Computed values

formula & space group & case & method & remark & result & observed \\
\hline
Sr3S2Se & P-3m1, no. 164 & - & GGA-PBEsol & - & lowest Γ-point phonon frequency excluding acoustic modes (imaginary reported as negative) 84.62 cm⁻¹; mean electronic dielectric constant ε∞ 5.061; average linear CTE at 300 K 13.62 ppm/K; CTE perpendicular to c at 300 K 13.67 ppm/K; CTE ∥ c at 300 K 13.53 ppm/K; Grüneisen constant γ at 300 K 1.439 & - \\
ordered Ga0.6Al0.4P & I-4m2, no. 119 & - & mTASK & - & calculated electronic band gap 2.67 eV & - \\
RbK2YI6 & R-3, no. 148 & - & rMS-RPBEl & - & V/N 56.3 A^3/atom & - \\
D019 Ni3Sn & - & +0.8% biaxial strain in the (0001) plane & r²SCAN & - & calculated electronic band gap 0.00 eV & unstrained Ni3Sn (P63/mmc): band gap = 0 eV (a metal, no gap) \\
Co4Si & I4/m, no. 87 & -1.5% uniaxial strain along [001], other dimensions held & MACE-MPA-0 (machine-learned potential) & without LO-TO splitting & highest phonon wavenumber at q = 0 (without LO–TO splitting) 277 cm⁻¹ & - \\
ZrPbO4 & I4_1md, no. 109 & - & DFT-LDA & - & formation energy per atom -2.45 eV per atom & - \\
Y2NiCu & Amm2, no. 38 & - & GGA-PBEsol & - & bulk modulus B 79 GPa & - \\
BaCaCuIn & R3m & - & SOGGA11 & doubtful: it relaxed to a cell whose proportions differ from the given one's by over 8% & formation energy per atom -0.30 eV per atom & - \\
Nb5TaSn2 & P-4m2 & - & DFT-LDA & - & near-Fermi-level density of states (DOS, window half-width ≈ 0.2 eV) 1.280 states/eV per atom & - \\
MgCdSnSe2S & Cm & - & PET-OMat-S (machine-learned potential) & - & V/N 23.3 A^3/atom & - \\
In2AlAs2Sb & P3m1 & - & r²SCAN & - & V/N 28.7 A^3/atom & - \\
B8 magnesium telluride & - & - & SevenNet-0 (machine-learned potential) & - & ΔE relative to the ZB phase 96.05 meV per atom & - \\
TaNbCu3Al3 & P4mm, no. 99 & +3% biaxial strain in the (001) plane, other dimensions held & GGA-PBEsol & - & near-Fermi-level density of states (DOS, window half-width ≈ 0.2 eV) 0.538 states/eV per atom; energy relative to the unstrained structure 25.11 meV per atom; mean in-plane stress (negative in compression) 8.584 GPa & - \\
WVGe & P4/nmm, no. 129 & - & r2SCAN+D3(BJ) & - & V/N 14.3 A^3/atom & - \\
ordered Ba0.75Ca0.25Te & Cmmm, no. 65 & - & HSE & - & V/N 40.9 A^3/atom & - \\
germanium disulfide & I-42d, no. 122 & +3% biaxial strain in the (001) plane, other dimensions held & r²SCAN & - & calculated direct gap Eg,dir 3.119 eV & - \\
CaBi2O6 & P-31m, no. 162 & - & DFT-LDA & - & mean electronic dielectric constant ε∞ 4.604; orientationally averaged refractive index in the long-wavelength limit 2.146 & - \\
ordered GdCuGe0.5Sn0.5 & P-6m2, no. 187 & - & GGA-PBEsol & - & V/N 20.3 A^3/atom & - \\
ordered ScIn0.5Ga0.5O3 & P-3m1, no. 164 & at 1.5 GPa & HSE & - & lattice constant a 3.354 Å; lattice constant c 12.35 Å; density ρ 5.113 g/cm^3; mean nearest-neighbour (NN) spacing 2.055 Å; shortest bond length from O to its first coordination sphere 1.936 Å; largest O–ligand distance in the first coordination shell 2.201 Å & - \\
ScAlN2 & I41/amd & - & r²SCAN & - & lattice constant a 4.373 Å; lattice constant c 8.368 Å; density ρ 4.149 g/cm^3; mean nearest-neighbour (NN) spacing 2.034 Å; shortest bond length from Al to its first coordination sphere 1.983 Å; largest Al–ligand distance in the first coordination shell 2.189 Å & - \\
Cs2ThCl5I & I4mm, no. 107 & - & r²SCAN & - & density ρ 3.837 g/cm^3; mean nearest-neighbour (NN) spacing 2.989 Å; lattice constant a 7.892 Å; lattice constant c 11.15 Å; nearest-neighbor distance averaged over Cl atoms 2.679 Å & - \\
Y2Sc4In2PN & I4/mmm, no. 139 & - & rev-vdW-DF2 & - & near-Fermi-level density of states (DOS, window half-width ≈ 0.4 eV) 0.518 states/eV per atom & - \\
1T-tungsten disulfide & P-3m1, no. 164 & - & r2SCAN+D3(BJ) & - & V/N 17.9 A^3/atom & WS2 (R3m): volume = 17.74 Å³/atom (diffraction) \\
yttrium orthoaluminate & Pnma, no. 62 & -1.2% uniaxial strain along [100] & rMS-RPBEl & - & energy relative to the unstrained structure 1.165 meV per atom; uniaxial stress (+ tensile, − compressive) -2.838 GPa & - \\
D022 TaAl3 & I4/mmm & +2.25% shear strain between [100] and [001] & EAM (force field) & - & energy relative to the unstrained structure 0.888 meV per atom; shearing stress 0.748 GPa & - \\
magnesium gallium selenide & I-4, no. 82 & - & SevenNet-0 (machine-learned potential) & - & bulk modulus B 33 GPa & - \\
Na2CuGaF6 & C2/m, no. 12 & on the lattice of Ag2CuGaF6 & GGA-PBEsol & - & mean electronic dielectric constant ε∞ 2.292; orientationally averaged refractive index in the long-wavelength limit 1.514 & - \\
ordered GaP0.2As0.8 & I-4m2, no. 119 & - & evGW0@PBEsol & - & calculated direct gap Eg,dir 1.592 eV & GaP0.2As0.8 (alloy, F-43m): band gap = 1.62 eV (300 K) \\
LaCuZn2 & R3m, no. 160 & - & HSE12s & - & near-Fermi-level density of states (DOS, window half-width ≈ 0.2 eV) 0.671 states/eV per atom; ⟨vF⟩ 4.490 10⁵ m/s & - \\
Fr2Se2S & Cmc21 & - & r2SCAN+D3(BJ)-ATM+SOC & - & V/N 39.2 A^3/atom & - \\
ordered EuS0.25Te0.75 & C2/m, no. 12 & - & GGA-PBEsol & doubtful & near-Fermi-level density of states (DOS, window half-width ≈ 0.2 eV) 1.667 states/eV per atom & - \\
YCuIn5 & P4/mmm, no. 123 & - & r²SCAN & without LO-TO splitting & highest phonon wavenumber at q = 0 (without LO–TO splitting) 169 cm⁻¹ & - \\